Computed values

MoSeTe (Pmn2₁), two-dimensional crystal, 3 monolayers; PBE+D3(BJ); mean NN distance 2.605 Å; thickness excluding van der Waals radii 16.77 Å; average spacing between neighboring layers 6.426 Å
zinc-blende MgSe (F-43m); MACE-MPA-0 (machine-learned potential); cell volume per atom 27.1 Å³ per atom
SrH2 (Fm-3m); PBEsol; a 5.793 Å
OsNaBa₂O₆ (Fm-3m), neutral Ba vacancy defect (Vac(Ba)), periodic cell with 30 atoms; r²SCAN; net spin magnetization integrated over the cell 0.553 μB; maximum site-projected spin moment 0.179 μB
Sn₄CuAu₃ (C2/m); PET-OMAD-S (machine-learned potential); compression modulus 85 GPa
CdBaAsF (100) surface (P4/nmm), d_slab = 6.6 Å; PBEsol; E_vac − E_VBM 3.56 eV
4H-germanium, Ga at a substitutional site (Ga(Ge)) (site 1 of 2), 1 of 32 replaced; PBEsol; theoretical highest occupied to lowest unoccupied eigenvalue gap 0.000 eV
ordered In₀.₂₅Ga₀.₇₅Se (P3m1), Cd atom occupying an In lattice site (Cd(In)), 1 of 4 replaced; LDA (remark: doubtful); net spin magnetization integrated over the cell 0.001 μB; maximum site-projected spin moment 0.000 μB
Al2S3 (R-3c); PBEsol; formation energy per atom -1.11 eV per atom [measured: Al2S3 (P61): formation enthalpy -724 kJ/mol (single crystal, 298 K)]
potassium hexachloromolybdate(IV) (Fm-3m); PBEsol; cell volume per atom 25.6 Å³ per atom [measured: volume 26.55 Å³/atom (diffraction)]
ordered Ge₀.₂₅Si₀.₇₅O₂ (C2/m), N atom occupying an O lattice site (N(O)) (site 2 of 3), 6.25% N substitution; LDA; net spin magnetization integrated over the cell 1 μB; maximum site-projected spin moment 0.843 μB
Mn₂BaSb₂ (I4/mmm), Mo atom occupying a Mn lattice site (Mo(Mn)), 25% Mo substitution; PW91 (remark: not the ground state); mean density of states in a window of roughly ±0.4 eV centred on EF 0.698 states/eV per atom; spin polarisation near the Fermi level -22.26 %; net spin magnetization integrated over the cell 9.847 μB; maximum site-projected spin moment 3.389 μB
FeNi (R-3m); PBEsol; a 2.476 Å; c 12.20 Å
SnPb₄S₂Te₃ (11-20) surface (R-3m), d_slab = 8.8 Å; HSE03; E_vac − E_VBM 4.92 eV
Hg2PbSnS4 (Cmmm); PBEsol; ρ 7.982 g/cm3; mean NN distance 2.784 Å; a 7.954 Å; lattice constant b 11.23 Å; c 3.983 Å; Pb–neighbour distance averaged over the 6 closest atoms 2.864 Å
bcc indium (110) surface, d_slab = 5.4 Å; RPBE (remark: doubtful: it includes the strain energy of another functional's geometry); specific surface energy 0.21 J/m^2 [measured: In (I4/mmm): mean surface energy 0.674 J/m² (high temperature, near melting point)]
Sr-122 (I4/mmm), neutral Fe vacancy defect (Vac(Fe)), periodic cell with 25 atoms; PBEsol; mean outward relaxation of the nearest neighbours around the defect -0.169 Å; largest host-atom relaxation distance 0.184 Å
BeBrCl (Ima2); PET-OMAD-S+D3(BJ) (machine-learned potential); cell volume per atom 22.8 Å³ per atom
RuTiO₄ (I4₁md); MACE-MPA-0 (machine-learned potential); lowest zone-centre optic mode frequency (negative when imaginary) 109.5 cm^-1
Si₆C₃SnGe₂ (010) surface (Cm), d_slab = 16.2 Å; r2SCAN+SOC (remark: doubtful: it includes the strain energy of another functional's geometry); specific surface energy 1.35 J/m^2
Al4PAs2Sb (P3m1); r²SCAN (remark: doubtful); effective mass of electrons 0.34 m_e
GaInSeS, two-dimensional crystal; PBEsol; enthalpy of mixing from the two-dimensional end members InGaS₂ and InGaSe₂ of the same structure type 2.449 meV atom⁻¹
ordered GaAs₀.₇₅P₀.₂₅ (P-43m); SCAN; enthalpy of mixing ΔH_mix from the F-43m end members GaP and GaAs 6.061 meV atom⁻¹
2H-tin disulfide, two-dimensional crystal, thickness 1 layer; PBE+D3; electron affinity (EA) 5.59 eV [measured: SnS2 (P-3m1): electron affinity 4.2 eV]